Calculated properties

We ran TM on a trigonal radium cadmium arsenide RaCd2As2(11-20) slab (P-3m1) (slab thickness = 9.1 Å) and found that its E_vac − E_VBM is 3.73 eV.

When an orthorhombic TeO2(010) slab (Fdd2) (slab thickness = 13.2 Å) is calculated with HSE06 hybrid DFT, the surface energy per unit area is 0.43 J/m^2.

When a Pb dopant on an Al site in 211 MAX phase Nb2AlC (sublattice concentration 1/8) is calculated with r²SCAN+SOC, the DOS near E_F (about ±0.4 eV) is 0.360 states/eV per atom.

When Ge substituting for C in Sc4C3 (I-43d) (1 in 12) is calculated with DFT (PBEsol), the computed energy separation between the highest filled and lowest empty states is 0.033 eV.

We ran r²SCAN+D3(BJ) on Cs4MgAsP (R3m) (remark: doubtful: it includes the strain energy of another functional's geometry) and found that its heat of formation is -0.50 eV/atom.

When a (001)-oriented surface of monoclinic Cr3Rh4 intermetallic (C2/m) (slab thickness = 11.6 Å) is calculated with DFT (PBEsol), the DOS near E_F (about ±0.2 eV) is 1.301 states/eV per atom.

We ran DFT (PBEsol) on an orthorhombic yttrium telluride Y2Te3(001) slab (Fddd) (slab thickness = 6.4 Å) and found that its E_vac − E_VBM is 4.70 eV.

When an orthorhombic rubidium lithium oxide RbLiO(110) slab (Pnma) (slab thickness = 9.2 Å) is calculated with N12-SX, the computed E_g is 1.67 eV.

When a (110)-oriented surface of tetragonal La5Ag3 intermetallic (P4/mmm) (slab thickness = 8.0 Å) is calculated with HSEsol, the work function Φ is 2.85 eV.

We ran DFT-LDA on a neutral As monovacancy (site 3 of 4) in a sheet of SiAs2 (periodic cell with 48 atoms) and found that its total spin magnetic moment of the cell is 0.999 μB and its highest spin moment of any atom is 0.304 μB.

We ran DFT-LDA on a slab cut parallel to the (110) plane of titanium rhodium arsenide TiRhAs (about 8 Å thick, orientation given in the ordered crystal's axes, with bismuth in place of the outermost arsenic) and found that its DOS near E_F (about ±0.2 eV) is 0.514 states/eV per atom.

We ran HSE06 hybrid DFT on hexagonal YH3O3 and found that its computed E_g is 5.58 eV.

We ran r2SCAN meta-GGA on rhombohedral CaLa2Ir intermetallic (R-3m) and found that its C13 is 12.16 GPa, its C33 is 33.97 GPa, its C44 is 6.62 GPa, its ν_H is 0.311, its longitudinal wave speed c_L in a polycrystal is 2.663 km/s and its shear sound speed (polycrystalline) is 1.393 km/s.

When hexagonal Ni2AsSe2 (P63/mmc) is calculated with SCAN+rVV10 (remark: doubtful: it includes the strain energy of another functional's geometry), the heat of formation is -0.35 eV/atom.

When a 2D sheet of monoclinic Ti2STe3 (Pm) (layer number N = 1) is calculated with rVV10 (remark: doubtful), the work function Φ is 5.05 eV.

When a neutral native B interstitial in hexagonal palladium boride Pd7B3 (P63mc) (40-site supercell, μ_Pd at the Pd-rich limit) is calculated with PET-MAD-S 1.6 (machine-learned potential), the formation enthalpy is 2.26 eV.

When the (010) surface of CrNiP (Pnma) (7.0 Å film) is calculated with HSE06 hybrid DFT (remark: not the ground state), the DOS near E_F (about ±0.2 eV) is 0.248 states/eV per atom, the spin polarization ratio near the Fermi energy is 34.26 % and the highest spin moment of any atom is 3.451 μB.

When cubic MnNiSn intermetallic (F-43m) is calculated with DFT (PBEsol) (remark: without LO-TO splitting), the highest-frequency Γ mode without LO–TO splitting is 245 cm^-1.

When a tetragonal sodium indium gallium selenide Na2InGaSe4(100) slab (I-4) (slab thickness = 10.1 Å) is calculated with optB88-vdW (remark: doubtful: it includes the strain energy of another functional's geometry), the surface energy per unit area is 0.52 J/m^2.

In the lab, AlCl3 (C2/m) shows a formation enthalpy of -705.5 kJ/mol (298 K, Kubaschewski thermochemical tables). We ran r²SCAN+D3(BJ) on rhombohedral aluminum chloride AlCl3 (R-3) and found that its heat of formation is -1.83 eV/atom.

When triclinic InSeO3F (P-1) is calculated with DFT (PBEsol), the lattice parameter a is 4.171 angstrom, the lattice parameter b is 6.249 angstrom, the cell length c is 6.580 angstrom, the mass density is 5.144 g/cm3, the average nearest-neighbor distance ⟨d_NN⟩ is 1.853 angstrom and the shortest nearest-neighbor distance is 1.696 angstrom.

When a (001)-oriented surface of tetragonal CoPt2 intermetallic (I41/amd) (slab thickness = 22.9 Å) is calculated with PBEsol+DMFT, the largest screened d-shell local moment in the paramagnetic phase is 1.907 μB and the maximum short-time (τ = 0) d-shell moment is 2.034 μB.

When Nb substituting for Hf in HfZrSn (P31m) (1 in 9) is calculated with r2SCAN meta-GGA, the lattice parameter a is 7.702 angstrom, the cell length c is 3.928 angstrom, the average of the 4 shortest interatomic distances from the doping site is 2.817 angstrom and the lattice volume change on a per-atom basis is -0.635 %.

We ran DFT (PBEsol) on TaCo2Ni (R-3m) and found that its B_0 is 266 GPa.

Measurements on bulk BaSi2 (phase not stated) find a band gap of 1.3 eV (approximate value). We ran r²SCAN+SOC on a hexagonal barium silicide BaSi2(10-11) slab (P6/mmm) (slab thickness = 14.5 Å) and found that its computed E_g is 0.00 eV.

When a Be dopant on a C site in monoclinic Ag2CO3 (sublattice concentration 1/6) is calculated with BEEF-vdW (remark: doubtful: it includes the strain energy of another functional's geometry), the substitutional energy is -0.13 eV.

When tetragonal CaY4Rh5 intermetallic (P4/mmm) is calculated with DFT-LDA, the computed E_g is 0.00 eV.

We ran HSE06 hybrid DFT on a cubic Zr2C(001) slab (slab thickness = 4.7 Å) and found that its E_vac − E_VBM is 3.48 eV.

We ran HSE06 hybrid DFT on an Ir dopant on a Ru site (site 1 of 2) in tetragonal Ru2CoNiAl4 intermetallic (P4/mmm) (sublattice concentration 1/8) and found that its substitutional energy is -0.54 eV.

When orthorhombic Ca3CdO2S2 (Pmm2) is calculated with DFT (PBEsol) (remark: doubtful), the hole effective mass m_h* harmonically averaged over directions is 0.675 m0.

Measurements on Pb4SnSe4Te (alloy, Fm-3m) find a band gap of 0.14 eV (300 K, handbook value). When Pb4SnSe4Te (R-3m) is calculated with HSE06 hybrid DFT, the computed E_g is 0.62 eV.

We ran HSEsol+SOC on a tetragonal tungsten ruthenium silicide WRu2Si(110) slab (P4/mmm) (slab thickness = 8.1 Å) and found that its DOS near E_F (about ±0.2 eV) is 0.435 states/eV per atom.